Computed values

compound; space group; case; method; remark; result; observed
MoTaN2; No. 194; -; PET-OMat-S (machine-learned potential); without LO-TO splitting; highest optical phonon frequency at Γ 655 cm⁻¹; -
HfO2; Pbca; (001) surface, 15.2 Å film; r2SCAN meta-GGA; -; "average nearest-neighbor distance 2.052 Å; film thickness (nucleus to nucleus) 14.33 Å; shortest nearest-neighbor distance 1.951 Å"; -
Hg4MgTe5(100) surface; No. 119; 6.9 Å thick film; DFT (PBE); -; computed minimum vertical band gap 1.155 eV; -
rock salt CaS; -; -; AM05; -; formation energy per atom -2.1 eV/atom; formation enthalpy -480 kJ/mol (298 K)
Ti2SrBaO6; No. 38; -; r2SCAN meta-GGA; -; "unit cell dimension a 3.945 Å; cell length b 7.901 Å; c-axis lattice parameter 7.988 Å"; -
Rh2ThSi2; No. 139; -; r²SCAN+SOC; -; density of electronic states g(E) within roughly 0.2 eV on either side of the Fermi level 0.495 states/eV per atom; -
TiHf7C4N4; No. 25; tungsten replacing hafnium (W_Hf) (site 5 of 5), 1 out of 14; WC; -; density of electronic states g(E) within roughly 0.4 eV on either side of the Fermi level 0.248 states/eV per atom; -
LiNaCl2; No. 123; -; SCAN; -; volume per atom 19 Å^3/atom; -
rock salt SiC(001) surface; No. 225; 12.2 Å thick film; DFT (PBE); -; surface energy per unit area 1.3 J m⁻²; SiC (phase not stated): mean surface energy 2.8 J/m² (ceramic)
TiZr(10-10) surface; No. 164; 5.3 Å thick film; DFT (PBEsol); -; density of electronic states g(E) within roughly 0.2 eV on either side of the Fermi level 1.643 states/eV per atom; -
SiGe; No. 156; neutral vacant silicon site (Va_Si), 36-atom supercell; DFT (PBEsol); -; "average nearest-neighbor outward relaxation at the defect site -0.234 Å; max. displacement of host atoms 0.282 Å"; -
orthorhombic FeS2; -; neutral vacant iron site (Va_Fe), 48-atom supercell; DFT-LDA; -; "M_tot per cell 1.965 μ_B; largest local spin magnetic moment μ_spin 0.404 μ_B"; -
Co6NbTa; No. 225; zirconium replacing tantalum (Zr_Ta), 1 out of 4; MACE-MPA-0 (machine-learned potential); -; ΔE_sub 0.5 eV; -
InCuO2(11-20) surface; No. 160; 6.9 Å thick film; SevenNet-0 (machine-learned potential); -; surface energy per unit area 0.4 J m⁻²; -
cristobalite-like BPO4; -; neutral oxygen self-interstitial (O_i), vs. pure elements, 48 atoms/cell; LAK; doubtful: it includes the strain energy of another functional's geometry; ΔEf 2.9 eV; -
HgZnS2; R3m; (11-20) surface, 4.0 Å film; PBE+D3(BJ); -; ionization potential 6.0 eV; -
Al2Ag3Ni3; No. 25; cadmium replacing aluminum (Cd_Al) (site 1 of 2), doped with 25% cadmium; r2SCAN meta-GGA; -; density of electronic states g(E) within roughly 0.4 eV on either side of the Fermi level 0.553 states/eV per atom; -
In3P2As(100) surface; No. 119; 4.3 Å thick film; DFT (PBE); -; "average nearest-neighbor distance 2.535 Å; shortest nearest-neighbor distance 2.508 Å"; -
FePdNi; Imm2; (010) surface, 3.5 Å film; BLYP; -; E_vac − EF 4.1 eV; -
ZrN; -; (10-10) film, about 8 Å thick, with Hf for the outermost Zr; DFT-LDA; -; density of electronic states g(E) within roughly 0.2 eV on either side of the Fermi level 0.380 states/eV per atom; -
Bi3SbS2TeSe3; No. 8; two-dimensional crystal, number of layers: 2; PBEsol+D3; doubtful; CBM depth below vacuum 5.4 eV; -
Al4GaP3As2; No. 44; -; rSCAN; doubtful: it includes the strain energy of another functional's geometry; formation energy per atom -0.7 eV/atom; -
rock salt MgO(110) surface; -; 22.3 Å thick film; DFT (PBE); -; ionization potential 4.6 eV; MgO (Fm-3m): ionisation energy 6.7 eV (MIES)
Al2CuAg2; -; (001) thin film, t_film ≈ 9 Å, surface ∥ parent {110}_tet, Au replacing the outermost Ag; r2SCAN meta-GGA; -; density of electronic states g(E) within roughly 0.2 eV on either side of the Fermi level 0.301 states/eV per atom; -
GeSn3O8; No. 10; neutral tin-on-germanium antisite defect (Sn_Ge), vs. pure elements, 48 atoms/cell; MACE-MPA-0+D3(BJ) (machine-learned potential); -; ΔEf -0.4 eV; -
Si4GeC3; No. 215; phosphorus replacing germanium (P_Ge), 1 out of 4; MACE-MPA-0 (machine-learned potential); -; ΔE_sub -1.1 eV; -
AlInN2(11-20) surface; No. 156; 8.3 Å thick film; HSE06 hybrid DFT; -; computed band-gap energy 2.0 eV; Al0.5In0.5N (alloy, wurtzite, P63mc): optical gap 2.56 eV (film, sputtered on sapphire, degenerate n-type 10^20-10^21 cm-3, Burstein-Moss shifted)
orthorhombic BaCl2; -; -; DFT (PBEsol); -; volume per atom 28 Å^3/atom; volume 29.24 Å³/atom (diffraction)
Ta2HfC3; No. 139; -; DFT (PBEsol); -; "density of electronic states g(E) within roughly 0.4 eV on either side of the Fermi level 0.286 states/eV per atom; isotropic shear modulus μ (Hill approximation) 223.7 GPa; VRH Young's modulus 542.6 GPa; elastic constant C11 590.3 GPa; elastic constant C12 232.6 GPa; elastic constant C13 118.8 GPa"; -
InAg; -; (100) thin film, about 7 Å thick, orientation given in the ordered crystal's axes, with tin in place of the outermost indium; rev-vdW-DF2; -; computed band-gap energy 0.0 eV; -
In3GaSe3S; P3m1; Sn substituting for Ga, under -1.6% of biaxial strain in the (0001) plane (on the ordered crystal's own axes), 1 in 4; PBE+D3(BJ); doubtful: the moment doesn't fit the electron count, so bands are partly filled on this k-mesh; "M_tot per cell 0.556 μ_B; largest local spin magnetic moment μ_spin 0.091 μ_B"; -
Sr3CaHg2Sn2; P-4m2; -; BLYP; -; incompressibility 32 GPa; -